Simulation summary

* Hf2MoIn (space group P4/mmm): RPA@r2SCAN formation enthalpy -0.22 eV atom⁻¹
* Sr2Zn2Al (space group Immm): HSE06 formation enthalpy -0.22 eV atom⁻¹
* Sr2AgSi (space group Amm2): r²SCAN formation enthalpy -0.35 eV atom⁻¹
* NiCo$_2$Ta (space group P4/mmm, No. 123): r²SCAN formation enthalpy -0.19 eV atom⁻¹
* In$_3$La$_2$Ge (space group Pmm2, No. 25): PET-MAD-S 1.6 (machine-learned potential) formation enthalpy -0.67 eV atom⁻¹
* Al$_2$NiRh (space group Cmmm, No. 65): r²SCAN formation enthalpy -0.88 eV atom⁻¹
* Hg6SeSTe4 (space group C2, #5): HSE06 formation enthalpy -0.22 eV atom⁻¹
* YZr2Rh3 (space group P4/mmm): PET-OMat-S (machine-learned potential) formation enthalpy -0.80 eV atom⁻¹
* Ru$_2$O$_3$ (space group R$\bar{3}$c, No. 167): r2SCAN+D3(BJ)-ATM formation enthalpy -0.94 eV atom⁻¹
* Mo$_2$WSTe$_2$Se$_3$ (space group Cm, No. 8): r2SCAN+rVV10 formation enthalpy -0.60 eV atom⁻¹
* MgPd3Au2 (space group P-3m1): r²SCAN formation enthalpy -0.39 eV atom⁻¹
* AuNiPdTi (space group I$\bar{4}$m2, No. 119): LDA (remark: doubtful: it includes the strain energy of another functional's geometry) formation enthalpy -0.49 eV atom⁻¹
* TaLiO$_3$ (space group P$\bar{1}$, No. 2): PBEsol formation enthalpy -2.71 eV atom⁻¹ [measured: TaLiO3 (rhombohedral, R3c): formation enthalpy -1416 kJ/mol (powder, 298 K, oxide melt solution calorimetry with thermochemical cycle)]
* AgLaSSe (space group R$\bar{3}$m, No. 166): HSE06 formation enthalpy -1.56 eV atom⁻¹
* Cd$_2$Hg$_2$Se$_3$Te (space group P$\bar{4}$m2, No. 115): WC formation enthalpy -0.37 eV atom⁻¹
* C2HgN2Se2 (space group P21/c): LDA (remark: doubtful: it includes the strain energy of another functional's geometry) formation enthalpy 0.46 eV atom⁻¹
* SnCdNa$_2$Se$_4$ (space group I$\bar{4}$, No. 82): MACE-MPA-0 (machine-learned potential) formation enthalpy -0.76 eV atom⁻¹
* Ni2AgGe (space group P4/mmm): HSE06 (remark: doubtful: it relaxed to a cell whose proportions differ from the given one's by over 8%) formation enthalpy 0.05 eV atom⁻¹
* GaZn$_3$Ba (space group I4mm, No. 107): LDA (remark: doubtful: it includes the strain energy of another functional's geometry) formation enthalpy -0.25 eV atom⁻¹
* GaInSc$_2$N$_4$ (space group R3m, No. 160): RPA@r2SCAN formation enthalpy -1.03 eV atom⁻¹
* PtSeBr2 (space group P21/m): LDA (remark: doubtful: it includes the strain energy of another functional's geometry) formation enthalpy -0.48 eV atom⁻¹
* Ga$_3$In$_5$As$_8$ (space group R3m, No. 160): LDA (remark: doubtful: it includes the strain energy of another functional's geometry) formation enthalpy -0.22 eV atom⁻¹
* TiTaN$_2$ (space group Pmn2$_1$, No. 31): HSE06 (remark: doubtful: it includes the strain energy of another functional's geometry) formation enthalpy -1.06 eV atom⁻¹
* Ca4TeSF4 (space group C2/m): r2SCAN+D3(BJ)-ATM (remark: doubtful: it includes the strain energy of another functional's geometry) formation enthalpy -3.35 eV atom⁻¹